Compound	Space group	System	measured	Theory	Remark	Result
Cd2 Se3 Sn1	P-3m1	-	-	MACE-MPA-0 (machine-learned potential)	-	shear modulus (Hill average) 20.92 GPa; Young's modulus (Hill average) 55.48 GPa; elastic constant C11 78.96 GPa; elastic constant C12 39.19 GPa; elastic constant C13 40.81 GPa; elastic constant C33 78.08 GPa
Co1 Ni1 Si2 Zr2	C2/m	uniaxially strained by -0.75% along [100]	-	DFT (PBEsol)	-	volume 14 Å³ per atom
C12 Zr1	Fm-3m	-	-	SevenNet-0 (machine-learned potential)	-	lowest optical phonon at the zone centre (negative if imaginary) -318.1 cm⁻¹
Al2 Ca1 O6 Zr1	P4/mmm	-	-	DFT (PBEsol)	-	formation energy -3.0 eV per atom
Al1 Ru1 Ta1	Pmma	-	-	PET-OMAD-S (machine-learned potential)	-	bulk modulus 191 GPa
Ag3 Nb2 Pt1	Pmm2	-	-	HSE06 hybrid DFT	-	density of states within about 0.2 eV of the Fermi level 0.322 states/eV per atom
Hf1 In2 Pt12 Zr1	I4/mmm	-	-	HSE06 hybrid DFT	-	formation energy -0.9 eV per atom
F6 Ge1 Ir1	P-3	-	-	MS-B86bl	-	magnetic moment 0.0 μB per atom
ReNiSn	P-42m	-	-	r2SCAN meta-GGA	-	density 12.10 g/cm³; mean distance to the nearest neighbour 2.514 Å; lattice constant a 5.831 Å; lattice constant c 5.872 Å
K2Al2Se3S	Pm	-	-	TPSSh	-	onset of strong absorption (10 per μm) 4.848 eV; reflectance at 589 nm 11.71 %; refractive index at 589 nm 2.041; extinction coefficient at 589 nm 0.000; refractive index at 193 nm 2.679; extinction coefficient at 193 nm 1.287
Hf5CrN6	C2/m	-	-	DFT (PBEsol)	not the ground state; doubtful	density of states within about 0.4 eV of the Fermi level 0.402 states/eV per atom; largest spin moment on one atom 2.002 μB
Ba2 O6 Pd1 Zr1	Fm-3m	-	-	OFR2	doubtful	hole mass (harmonic mean over directions) 2.541 m_e
Co1 Ge1 Ni1 Si1	Pm	-	-	MACE-MPA-0 (machine-learned potential)	-	bulk modulus 164 GPa
B2 Ce1 Co3	P6/mmm	biaxially strained by +2% in the (0001) plane	-	PET-OMat-S (machine-learned potential)	-	energy relative to the unstrained cell 6.776 meV/atom; mean in-plane stress, positive in tension 4.100 GPa
Ag2 Co2 Ir3	Cm	biaxially strained by +1.6% in the (001) plane	-	DFT (PBEsol)	-	lattice constant a 9.331 Å; lattice constant b 2.736 Å; lattice constant c 7.673 Å; density 15.43 g/cm³; mean distance to the nearest neighbour 2.548 Å; shortest distance from Ir to its first shell of neighbours 2.509 Å
PbSnO3	I4/mcm	+0.75% biaxial strain in the (001) plane	-	r2SCAN meta-GGA	-	energy relative to the unstrained cell 1.082 meV/atom; mean in-plane stress, positive in tension 2.006 GPa
half-Heusler MgCuSb	-	-	-	DFT (PBEsol)	-	lowest optical phonon at the zone centre (negative if imaginary) 165.5 cm⁻¹
Fe2 Ni3 Pt5	C2/m	-	-	DFT (PBEsol)	-	shortest distance from Ni to its first shell of neighbours 2.578 Å; longest distance from Ni to its first shell of neighbours 2.781 Å
MnB2GeO6	R-3	spins ferromagnetic	-	HISS	-	largest spin moment on one atom 4.533 μB
fcc Ar	Fm-3m	-	band gap 14.15 eV	MS-PBEl	-	calculated smallest direct gap 9.628 eV
As4 Ta3	I4/mmm	-	-	DFT (PBEsol)	-	volume 17 Å³ per atom
Ba1 K2 Mn1 O8 V2	P-3m1	biaxially strained by -2% in the (11-20) plane	-	PBEsol+U	-	magnetic moment 0.4 μB per atom
Hf2Te	C2/m	+3% biaxial strain in the (001) plane	-	DFT (PBEsol)	-	density of states within about 0.4 eV of the Fermi level 0.746 states/eV per atom; energy relative to the unstrained cell 19.43 meV/atom; mean in-plane stress, positive in tension 4.344 GPa
Co3 Fe2 Mn1 Ni2	P-4m2	at the lattice parameters of MnCo3Pt2Ni2	-	HSE12s	-	calculated band gap 0.0 eV